{"compound": "fluorite-type CoSi2", "space_group": "Fm-3m", "system": "Pd substituting for Co, 25% Pd", "method": "TPSS", "density of states within about 0.4 eV of the Fermi level [states/eV per atom]": 0.329}
{"compound": "rhombohedral Sb₂Se₃", "observed": "Sb2Se3 (Pnma): volume 27.09 Å³/atom (diffraction)", "method": "PBE+D3(BJ)", "volume [Å³/atom]": 26.1}
{"compound": "ScTaB₂(100) surface", "space_group": "Pmn2₁", "system": "9.4 Å slab", "method": "PET-OMat-S (machine-learned potential)", "surface energy [J/m2]": 2.61}
{"compound": "Rb₂TeBr₅Cl", "space_group": "I4mm", "method": "r2SCAN", "volume [Å³/atom]": 34.9}
{"compound": "Sn3MgO4", "system": "sheet", "method": "r2SCAN", "remark": "doubtful", "electron affinity [eV]": 1.92}
{"compound": "MnP-type PtSi(010) surface", "system": "7.2 Å slab", "observed": "PtSi (Pnma): work function 4.97 eV", "method": "r2SCAN", "work function [eV]": 4.94}
{"compound": "delta-MoN", "space_group": "P6₃mc", "system": "S_{N} defect (site 2 of 2), substitution level 1/16", "method": "rev-vdW-DF2", "density of states within about 0.4 eV of the Fermi level [states/eV per atom]": 0.432}
{"compound": "MoSeTe", "space_group": "P3m1", "system": "sheet, 4 layers", "method": "rVV10", "remark": "doubtful", "ionization energy [eV]": 5.63}
{"compound": "ZrMo₂O₈", "space_group": "P3̄m1", "method": "HSE06@PBE", "calculated band gap [eV]": 4.99}
{"compound": "ordered Sc₀.₇₅Al₀.₂₅N(112̄0) surface", "space_group": "R3̄m", "system": "4.7 Å slab", "method": "HSE06", "calculated band gap [eV]": 0.90}
{"compound": "ordered PbS₀.₇₅Se₀.₂₅(101̄0) surface", "space_group": "R3̄m", "system": "6.2 Å slab", "method": "PBE", "calculated band gap [eV]": 0.31}
{"compound": "MgAg6Zn", "space_group": "P4/mmm", "method": "r2SCAN", "lattice constant a [Å]": 4.088, "lattice constant c [Å]": 8.122}
{"compound": "La₂FeAlO₆", "space_group": "R3̄", "method": "r2SCAN", "remark": "not the ground state", "net moment [μB/atom]": 0.50}
{"compound": "TiCoCuAl(110) surface", "space_group": "P4mm", "system": "7.9 Å slab", "method": "PBEsol", "mean distance to the nearest neighbour [Å]": 2.427, "distance between the film's outermost nuclei [Å]": 6.276, "shortest distance between two atoms [Å]": 2.316}
{"compound": "Co₄Cu", "space_group": "Immm", "method": "r2SCAN", "calculated band gap [eV]": 0.00}
{"compound": "Ru", "space_group": "Fm-3m", "system": "(110) surface, 5.4 Å film", "method": "SevenNet-0 (machine-learned potential)", "surface energy [J/m2]": 2.99}
{"compound": "ordered InAl₀.₅Ga₀.₅O₃", "space_group": "Cm", "method": "SCAN", "remark": "doubtful: it includes the strain energy of another functional's geometry", "energy of formation [eV/atom]": -2.29}
{"compound": "CeCo₂Si₂", "space_group": "I4/mmm", "observed": "a = 3.96, c = 9.78 Å (diffraction)", "method": "PBEsol", "lattice constant a [Å]": 3.881, "lattice constant c [Å]": 9.727, "density [g/cm³]": 7.120, "mean distance to the nearest neighbour [Å]": 2.416, "shortest distance between two atoms [Å]": 2.265}
{"compound": "wurtzite BP(112̄0) surface", "space_group": "P6₃mc", "system": "9.5 Å slab", "method": "PBE+D3(BJ)", "ionization energy [eV]": 5.49}
{"compound": "K3TaNb2O9", "space_group": "P4mm", "system": "neutral O vacancy (site 3 of 6), 30-atom cell", "method": "PBE", "remark": "doubtful: the moment doesn't fit the electron count, so bands are partly filled on this k-mesh", "net spin moment of the cell [μB]": 1.607, "largest spin moment on one atom [μB]": 0.388}
{"compound": "NaLaZr₂O₆", "space_group": "Imm2", "method": "LDA", "remark": "doubtful: it includes the strain energy of another functional's geometry", "energy of formation [eV/atom]": -3.52}
{"compound": "ZrMoN₂", "space_group": "P6̄m2", "system": "O_{N} defect, substitution level 1/18", "method": "LDA", "remark": "doubtful: it includes the strain energy of another functional's geometry", "substitution energy [eV]": -1.10}
{"compound": "simple cubic Ge", "space_group": "Pm-3m", "system": "neutral Ge interstitial, 32-atom cell", "method": "r2SCAN", "largest shift of a host atom [Å]": 0.323}
{"compound": "B2 HfRu", "space_group": "Pm3̄m", "method": "WC", "density of states within about 0.2 eV of the Fermi level [states/eV per atom]": 0.225}
{"compound": "ordered ThSe₀.₅S₂.₅", "space_group": "Pm", "method": "r2SCAN+rVV10", "volume [Å³/atom]": 26.3}
{"compound": "HfGe₂Si₃N₈", "space_group": "Cm", "method": "PET-MAD-S 1.6 (machine-learned potential)", "shear modulus (Hill average) [GPa]": 178.5, "Young's modulus (Hill average) [GPa]": 433.5, "highest zone-centre vibration of the computed cell [cm⁻¹]": 924.7, "Poisson's ratio (Hill average)": 0.214, "longitudinal speed of sound in a polycrystal [km/s]": 8.770, "transverse speed of sound in a polycrystal [km/s]": 5.289}
{"compound": "LaYTe₆", "space_group": "Amm2", "system": "sheet, thickness 1 layer", "method": "PET-OMAD-S (machine-learned potential)", "remark": "doubtful: it includes the strain energy of another functional's geometry", "energy of formation [eV/atom]": -0.94}
{"compound": "MgAl3B8", "space_group": "P6/mmm", "system": "neutral Mg vacancy, 48-atom cell, from the pure elements", "method": "PBE", "remark": "doubtful", "defect formation energy [eV]": 1.30}
{"compound": "Mg2ZnO3", "space_group": "P-6m2", "system": "Cu substituting for Mg (site 3 of 3), 1 in 16", "method": "PBEsol", "remark": "doubtful", "calculated widest gap near the Fermi level [eV]": 0.774}
{"compound": "calcite-type InBO₃", "system": "Hg_{B} defect, substitution level 1/8", "method": "AM05", "remark": "doubtful: a missing or small moment may come from starting with too little spin, or none", "net spin moment of the cell [μB]": 0.000, "largest spin moment on one atom [μB]": 0.000}
{"compound": "NiZn", "system": "(110) film, with a thickness of about 8 Å", "method": "MS2", "density of states within about 0.2 eV of the Fermi level [states/eV per atom]": 0.470}
{"compound": "Pt₃CuAl₄", "space_group": "R3", "system": "Cd_{Cu} defect, substitution level 1/4", "method": "PBEsol", "substitution energy [eV]": 1.24}